hybrid DFT (HSE06) gives Ta2CuCS2 [P3m1] a computed band-gap energy of 0.00 eV.

hybrid DFT (HSE06) predicts that tetragonal NiPt₂Co₃Pd₂ [I4̄m2, tetragonal] (ε_biax = +1.5% in the (100) plane) (remark: doubtful: the cells may differ in a second way, such as a distortion that only some of them made, so their differences needn't come from the stated change) has a density of electronic states g(E) within roughly 0.2 eV on either side of the Fermi level of 0.291 states/eV per atom.

PBEsol+SOC predicts that tetragonal CuNiCo [I4mm, tetragonal] (remark: doubtful: it includes the strain energy of another functional's geometry) has a relative total energy (P4/nmm phase taken as zero) of 54.51 meV/atom.

TM predicts that monoclinic Mo₃Ta₄ [C2/m, monoclinic] has a computed band-gap energy of 0.00 eV.

rVV10 gives triclinic C₇H₅Br₂NO₂ [P1̄, triclinic] (uniaxially strained by -1% along [010]) a computed band-gap energy of 2.58 eV.

r2SCAN+SOC predicts that tetragonal LiCu₂Au [I4̄m2, tetragonal] has a V/N of 13.1 A^3/atom.

SevenNet-l3i5 (machine-learned potential) predicts that monoclinic Ga₂Si₂S₅O [Cm, monoclinic] has a V/N of 18.8 A^3/atom.

rVV10 predicts that triclinic C₈H₇ClO₂Ru [P1̄, triclinic] (external pressure of 2 GPa) (remark: doubtful) has an electron effective mass m* of 3.08 m₀.

DFT-PBEsol predicts that tetragonal AlCuMg₂S₄ [I4̄2m, tetragonal] has a C13 of 61.36 GPa, a C33 of 95.20 GPa, a C44 of 30.00 GPa, a Poisson's ratio (Hill) of 0.352, a polycrystalline longitudinal elastic wave velocity v_l of 6.115 km/s and a shear sound speed (polycrystalline) of 2.925 km/s.

hybrid DFT (HSE06) predicts that CoNiAgCu [Pmm2] (+1% uniaxial strain along [001]) has a net magnetization of 0.68 μ_B/atom.

DFT-PBEsol predicts that NbPbAs [P4/nmm] has a V/N of 20.8 A^3/atom.

DFT (LDA) gives tetragonal Al₄V₅ [I4/mmm, tetragonal] (remark: doubtful: it includes the strain energy of another functional's geometry) a formation enthalpy of -0.15 eV per atom.

hybrid DFT (HSE06) gives rhombohedral Sn₂S₃ [R3̄m, rhombohedral] a computed direct band gap of 0.864 eV.

PET-OMat-S (machine-learned potential) gives orthorhombic CuSr₂F₆ [Cmce, orthorhombic] (uniaxially strained by -1% along [100]) a V/N of 15.5 A^3/atom. Experiment gives unstrained CuSr2F6 (Cmce) a volume of 14.88 Å³/atom (diffraction).

HSE06@PBE gives tetragonal CdBaAsF [P4/nmm, tetragonal] a computed band-gap energy of 1.64 eV.

TASK gives Cu2CdSiSe4 [Pmn21] a computed band-gap energy of 1.41 eV.

TPSS predicts that monoclinic Ga₂In₃P₂Sb₃ [C2, monoclinic] (remark: doubtful: it includes the strain energy of another functional's geometry) has a formation enthalpy of -0.14 eV per atom.

LDA+U predicts that hexagonal PuH₃ [P6₃/mmc, hexagonal] has a net magnetization of 1.25 μ_B/atom.

SCAN predicts that rhombohedral Rh₃Te₂ [R32, rhombohedral] has a V/N of 19.6 A^3/atom. In experiments on Rh3Te2 (Cmcm), the volume is 17.70 Å³/atom (diffraction).

PBEsol+SOC predicts that tetragonal Pd₂Nb₃ [I4/mmm, tetragonal] has a density of electronic states g(E) within roughly 0.2 eV on either side of the Fermi level of 0.744 states/eV per atom.

DFT (r2SCAN) gives Ag9Au [Pmmm] (remark: doubtful: the k-mesh, or the interpolation on it, may be too coarse) a length of lattice vector a of 2.934 Å, a unit-cell edge length b of 4.017 Å and a cell length c of 14.70 Å.

rev-vdW-DF2 predicts that trigonal BiInTlH [P3m1, trigonal] has a V/N of 26.5 A^3/atom.

DFT-PBEsol predicts that orthorhombic Cd₆S₅Se [C222, orthorhombic] has a V/N of 25.2 A^3/atom.

DFT (r2SCAN) gives ZrTi2PdNi3P4 [Pm] (+1.5% biaxial strain in the (001) plane) a density of electronic states g(E) within roughly 0.4 eV on either side of the Fermi level of 0.408 states/eV per atom, an energy relative to the unstrained structure of 5.138 meV/atom and an avg. in-plane stress (+ = tension) of 3.978 GPa.